Calculated properties

1. Ti2W in I4/mmm, +1.5% biaxial strain in the (001) plane: EAM (force field) (remark: without LO-TO splitting) maximum zone-center phonon frequency (no LO-TO splitting) 276 1/cm
2. WGe in P2₁3, -1.5% [111] uniaxial strain: PBEsol computed bandgap energy 0.00 eV
3. MoAg₈ in I4/mmm: PBEsol+SOC computed bandgap energy 0.00 eV
4. LiBaAgVSe4 in I-4: PBEsol lowest optical-branch frequency at the BZ center (negative for an imaginary mode) 37.22 1/cm
5. SnWSSe₃ in P3m1: rVV10 average volume per atom 23.1 Å³ per atom
6. Ga2NAs in P3m1, +1% biaxial strain in the (11-20) plane: PBEsol E_strained − E_unstrained 1.540 meV/atom, mean in-plane stress (negative in compression) 1.644 GPa
7. ordered Mg₀.₅Zn₀.₅O in P4/nmm, +3% [100] uniaxial strain: r2SCAN computed smallest direct gap 3.577 eV; vs experimental value: Mg0.5Zn0.5O (alloy, P63mc): band gap = 4.5 eV (film)
8. MgTiO₃ (magnesium metatitanate) in Pnma, lattice fixed to that of MgSiO₃: PBEsol (remark: without LO-TO splitting) maximum zone-center phonon frequency (no LO-TO splitting) 942 1/cm; vs experimental value: unstrained MgTiO3 (R-3): highest zone-centre phonon = 714 cm⁻¹ (powder, 293 K, Raman spectroscopy)
9. Zr₃Pd₄As₄ in I4̄2m: LDA (remark: doubtful: it includes the strain energy of another functional's geometry) enthalpy of formation -0.73 eV/atom
10. BaSr₅SSe₃Te₂ in Cm: r2SCAN total (electronic + ionic) dielectric constant 11.5
11. CsK₂InCl₆ in R3̄: BLYP B0 12 GPa
12. Sr₂PtH₄ in I4/mmm: vdW-DF3-opt1 elastic-constant Debye temperature TD 283.1 K